How well do first-principles methods describe C6H10Cl4CuN8 (P21/c)?

Volume
- calculated, r²SCAN+rVV10: 11.07 Å³/atom
- measured: 11.56 Å³/atom (150 K, diffraction)